Computed values

Task: estimate the PET-MAD-S 1.6 (machine-learned potential) result for InAl3P3Bi in P3m1.
Answer: cell volume per atom 24 Å3/atom

Q: What does PBEsol give for Ba2Y2O5 in C2/m?
A: The cell volume per atom is 17 Å3/atom.

Q: What does r²SCAN give for NaBHfO4 in I-4?
A: The cell volume per atom is 14 Å3/atom.

Task: estimate the MS0 result for V2Cr3 in I4/mmm (biaxially strained by -0.5% in the (110) plane).
Answer: cell volume per atom 12 Å3/atom

Q: What does PBEsol give for Ba2Co3IrAs4 in C222 (remark: doubtful: it relaxed to a cell whose proportions differ from the given one's by over 8%)?
A: The cell volume per atom is 19 Å3/atom.

Q: What does PET-OMat-S+D3(BJ) (machine-learned potential) give for 2H beta-gallium(II) selenide (biaxially strained by +2% in the (10-10) plane)?
A: The cell volume per atom is 25 Å3/atom.
In the lab, unstrained GaSe (P63/mmc) shows a volume of 24.24 Å³/atom (diffraction).

Task: estimate the LDA result for HfNi2Si2 in I4/mmm.
Answer: cell volume per atom 13 Å3/atom

Task: estimate the LDA result for ordered Mg0.2Cd0.8Te in R3m.
Answer: cell volume per atom 33 Å3/atom

Q: What does PBEsol give for RuCo4Al5 in P4/mmm?
A: The cell volume per atom is 12 Å3/atom.

Q: What does PBEsol give for Ni5Sn in R32?
A: The cell volume per atom is 12 Å3/atom.

Q: What does mBEEF give for BeCa2O3 in Imm2?
A: The cell volume per atom is 12 Å3/atom.

Q: What does PBEsol give for Hf2Zr2CN3 in P3m1?
A: The cell volume per atom is 12 Å3/atom.